Simulation summary

Formula, Symmetry, Case, Theory, Remark, Result, experiment
HgGaAlS3Se, "P1, #1", "In at the Hg position, substituted fraction x = 1/5", DFT-HSE06, -, calculated maximum gap around the Fermi energy 2.293 eV; calculated occupied-unoccupied gap 0.000 eV, -
zircon-type LuVO4, I41/amd, "Cd substituting for V, 1 in 6", DFT-r2SCAN, -, calculated maximum gap around the Fermi energy 2.114 eV; calculated occupied-unoccupied gap 0.390 eV, undoped LuVO4 (I41/amd): band gap 3.79 eV (normal-incidence reflectance maximum)
β-ZnMoO4, -, "Mg at the Zn position, substituted fraction x = 1/8", DFT-r2SCAN, -, calculated maximum gap around the Fermi energy 2.575 eV; calculated occupied-unoccupied gap 2.575 eV, "undoped ZnMoO4 (wolframite, P2/c): band gap 3.22 eV"
indium gallium phosphide (In2GaP3), "Pmn21, #31", "Zn at the Ga position, substituted fraction x = 1/4", DFT-HSE06, -, calculated maximum gap around the Fermi energy 1.600 eV; calculated occupied-unoccupied gap 0.000 eV, -
MgCd7Se4Te4, "Cm, #8", near pair, DFT-HSE06, -, calculated maximum gap around the Fermi energy 1.192 eV; calculated occupied-unoccupied gap 1.192 eV, -
LiCaUF8, I-4, "Ti substituting for U, 1 in 4", DFT-HSE06, -, calculated maximum gap around the Fermi energy 1.828 eV; calculated occupied-unoccupied gap 0.298 eV; total spin magnetic moment of the cell 2 μ_B; maximum site-projected spin moment 1.005 μ_B, -
baddeleyite TiO2, -, "As at the Ti position, As doping level: 25%", SOGGA, -, calculated maximum gap around the Fermi energy 1.476 eV; calculated occupied-unoccupied gap 0.000 eV, "undoped TiO2 (anatase, I41/amd): band gap 3.2 eV"
ordered Sn0.25Ge0.625Si0.125, "Pmm2, #25", -, DFT-HSE06, -, calculated maximum gap around the Fermi energy 0.242 eV; calculated occupied-unoccupied gap 0.242 eV, -
Sr3Bi2Se6, R-3m, "Ge substituting for Bi, 1 in 6", HISS, doubtful, calculated maximum gap around the Fermi energy 0.909 eV, -
hexagonal Ga2S3, P61, "Ti substituting for Ga (site 1 of 2), 1 in 12", r2SCAN+rVV10, -, calculated maximum gap around the Fermi energy 0.801 eV; calculated occupied-unoccupied gap 0.801 eV, "undoped Ga2S3 (α, monoclinic, Cc): optical gap 3.44 eV"
strontium gold antimonide (Sr2AuSb), "Fm-3m, #225", -, DFT (LDA), -, calculated maximum gap around the Fermi energy 0.525 eV; calculated occupied-unoccupied gap 0.525 eV, -
BaIn2O4, Fd-3m, "neutral O vacancy, 28-atom cell", RS-DDH, -, calculated maximum gap around the Fermi energy 2.515 eV; calculated occupied-unoccupied gap 2.515 eV, "undoped BaIn2O4 (monoclinic, P21/c): band gap 2.8 eV (powder, diffuse reflectance)"
cadmium tin zinc oxide (CdSnZn2O4), "Pm, #6", -, SG4, -, calculated maximum gap around the Fermi energy 0.604 eV; calculated occupied-unoccupied gap 0.604 eV, -
ordered Ga0.75Al0.25Sb, "P-4m2, #115", "Cd at the Ga position (site 1 of 2), substituted fraction x = 1/12", MS1, -, calculated maximum gap around the Fermi energy 0.312 eV; calculated occupied-unoccupied gap 0.000 eV, -
Cd3Zn3S4Se2, "P-4m2, #115", "neutral Zn vacancy defect (next to 2 S and 2 Se), supercell size: 24 atoms", DFT-HSE06, "doubtful: the moment doesn't fit the electron count, so bands are partly filled on this k-mesh", calculated maximum gap around the Fermi energy 1.556 eV; calculated occupied-unoccupied gap 0.000 eV; total spin magnetic moment of the cell 1 μ_B; maximum site-projected spin moment 0.365 μ_B, -
rubidium potassium rhodium fluoride (Rb2KRhF6), "Fm-3m, #225", "Tl at the K position, substituted fraction x = 1/4", DFT-HSE06, -, calculated maximum gap around the Fermi energy 4.578 eV; calculated occupied-unoccupied gap 4.578 eV, -
Sr3Bi2, R-3, "As substituting for Bi, 1 in 12", PBE0+SOC, "doubtful: the k-mesh, or the interpolation on it, may be too coarse", calculated maximum gap around the Fermi energy 0.532 eV; calculated occupied-unoccupied gap 0.532 eV, -
lead cadmium selenide (PbCd2Se3), "C2/c, #15", "neutral Cd vacancy defect (site 1 of 2), supercell size: 36 atoms", DFT-HSE06, -, calculated maximum gap around the Fermi energy 0.557 eV; calculated occupied-unoccupied gap 0.000 eV, -
montebrasite (LiHAlPO5), -, "Ge at the P position, substituted fraction x = 1/4", DD-RSH-CAM, doubtful, calculated maximum gap around the Fermi energy 5.951 eV, -
BaSF, "C2/m, #12", "Cs at the Ba position, substituted fraction x = 1/8", DFT-r2SCAN, -, calculated maximum gap around the Fermi energy 2.692 eV; calculated occupied-unoccupied gap 0.051 eV, undoped BaSF (C2/m): band gap 2.7 eV (optical reflectance)
orthorhombic SiSe2, -, -, HSE06+D3(BJ), -, calculated maximum gap around the Fermi energy 2.541 eV; calculated occupied-unoccupied gap 2.541 eV, SiSe2 (phase not stated): band gap 2.4 eV
two-layer pseudowollastonite (CaSiO3), -, "Sb at the Si position (site 1 of 2), substituted fraction x = 1/6", OFR2, doubtful, calculated maximum gap around the Fermi energy 1.581 eV, -
Ga6NP5, "C222, #21", "neutral interstitial P, supercell size: 24 atoms", HISS, -, calculated maximum gap around the Fermi energy 1.403 eV; calculated occupied-unoccupied gap 1.403 eV; total spin magnetic moment of the cell 1 μ_B; maximum site-projected spin moment 0.152 μ_B, -
strontium calcium chromium oxide (SrCaCr2O8), "I-4m2, #119", "neutral F at an interstitial site, supercell size: 36 atoms", DD-r2SCANH, -, calculated maximum gap around the Fermi energy 4.252 eV; calculated occupied-unoccupied gap 4.252 eV; total spin magnetic moment of the cell 1 μ_B; maximum site-projected spin moment 0.635 μ_B, -